Calculated properties

sulvanite Cu3NbS4 [P-43m]
functional: PBEsol
E_f: -0.63 eV atom⁻¹

Sn₂S₂SeTe [P3m1]
functional: PBE+D3(BJ)
V/N: 25.2 Å^3/atom

BeZn₂ [Amm2], (100) in-plane biaxial strain of -1%
functional: MACE-MPA-0 (machine-learned potential)
V/N: 12.2 Å^3/atom

Mg₂CdZn₃O₆ [P3m1]
functional: HSE06@PBE
calculated energy gap: 1.92 eV

InGaSSe [R3m]
functional: GW (G0W0@PBEsol)
calculated E_g (direct): 1.706 eV

hexagonal La₂O₂S, (0001) in-plane biaxial strain of +0.75%
functional: PBE
(0001) out-of-plane strain: -0.639 %

ordered Ge₀.₅Si₀.₅O₂ [Cmmm], at p = 6 GPa
functional: r²SCAN
calculated E_g (direct): 4.261 eV

ordered W₀.₅Mo₀.₅Si₂ [I4₁/amd]
functional: MACE-MPA-0 (machine-learned potential)
G_H: 188.3 GPa
Young's modulus (Voigt–Reuss–Hill average): 460.6 GPa
elastic stiffness coefficient c11: 582.6 GPa
elastic stiffness coefficient c12: 120.1 GPa
elastic stiffness coefficient c13: 129.3 GPa
elastic stiffness coefficient c33: 574.3 GPa

Sr₂ZrSnO₆ [P4/mmm]
functional: MACE-MPA-0 (machine-learned potential)
V/N: 14.3 Å^3/atom

HfS₂ [Pca2₁]
functional: PET-OMat-S (machine-learned potential)
V/N: 19.9 Å^3/atom

Au2ZnSnTe4 [I-42m], +3.38% shear strain between [110] and [001]
functional: PBEsol+D3
density of states at the Fermi level: 0.215 states/eV per atom

La₂RuAlO₆ [P4/mmm], at p = 12 GPa
functional: PBE
net spin moment: 0.04 μB per atom

As₂AlNP₂ [P3m1]
functional: MACE-MPA-0 (machine-learned potential)
remark: doubtful: it relaxed to a cell whose proportions differ from the given one's by over 8%; without LO-TO splitting
highest optical phonon frequency at Γ: 427 1/cm

ordered AlP₀.₅As₀.₅ [Cm], +0.5% axial strain in the [100] direction
functional: rev-vdW-DF2
remark: doubtful: it includes the strain energy of another functional's geometry
strain energy per atom: -0.199 meV/atom

Ba₂YVO₆ [Fm3̄m]
functional: PBE+U
a: 8.325 Å

LiBe₂Ge₂ [P4/nmm]
functional: LDA
E_f: -0.03 eV atom⁻¹

CsCu₂Cl₃ [Cmcm]
functional: PBE
V/N: 28.6 Å^3/atom
experiment: volume 26.32 Å³/atom (diffraction)

PdAu [P4/nmm]
functional: PBE
remark: doubtful: the average over energy may be far from the value at the Fermi level itself, and can even change the other way
DOS near E_F (about ±0.4 eV): 0.776 states/eV per atom

LaScAl₂O₆ [P3̄m1]
functional: MACE-MPA-0+D3(BJ) (machine-learned potential)
V/N: 11.8 Å^3/atom

ordered Sn₀.₇₅Si₀.₂₅ [P3m1], -0.75% axial strain in the [0001] direction
functional: PBE
V/N: 32.3 Å^3/atom

γ-Nb₄N₃, shear strain of +3.6% between the [110] and [001] directions
functional: PET-MAD-S 1.6 (machine-learned potential)
strain energy per atom: 2.033 meV/atom
shear component of the stress tensor: 2.047 GPa

NbWMo2S8 [Imm2], +3% biaxial strain in the (010) plane
functional: PBE+D3(BJ)
a: 3.285 Å
unit-cell edge length b: 23.71 Å
unit-cell edge length c: 5.696 Å
density: 5.428 g/cc
mean distance to the closest neighbouring atom: 2.429 Å
shortest Nb–neighbor distance in the first coordination shell: 2.456 Å

Mg₂Mn₂SSeTe₂ [P4mm]
functional: LDA
remark: not the ground state; doubtful: it includes the strain energy of another functional's geometry
E_f: -0.53 eV atom⁻¹

ordered Hf₀.₇₅Ti₀.₂₅O₂ [Immm], -1.5% axial strain in the [100] direction
functional: PET-OMat-S (machine-learned potential)
strain energy per atom: 3.225 meV/atom
axial stress under uniaxial loading (tensile positive): -5.690 GPa